Calculations on monoclinic ordered InSbTe₁.₅Se₁.₅ (space group Pm) with HSE06+D3(BJ) yield a formation energy of -0.3 eV atom⁻¹.
Calculations on 2H-WS2 (space group P63/mmc) (-1.5% uniaxial strain along [1-100]) with r2SCAN+rVV10 yield a V/N of 18 Å³/atom. In the lab, unstrained WS2 (P63/mmc) shows a volume of 17.68 Å³/atom (diffraction).
Calculations on orthorhombic BaS₃Sr₂ (space group Immm) with DFT-PBEsol yield a conduction-band effective mass of 0.49 m₀.
With DFT-r2SCAN, we obtain for trigonal CsIO₆Pb (space group P312) (at 10 GPa) an ε(0) of 8.
Calculations on CGeTi₂ MAX phase (space group P6₃/mmc) (+1% biaxial strain in the (10-10) plane) with DFT-PBEsol yield a computed band gap of 0.0 eV. In experiments on unstrained CGeTi2 (P63/mmc), the band gap is 0 eV (a metal, no gap).
Calculations on tetragonal GaO₂TeY (space group P4mm) with DFT (LDA) yield a V/N of 18 Å³/atom.
With DFT-r2SCAN, we obtain for rhombohedral GdH₆Rh (space group R-3m) a formation energy of -0.5 eV atom⁻¹.
With SCAN+rVV10, we obtain for cubic ClCs₂O₆Sc (space group Fm-3m) a V/N of 13 Å³/atom.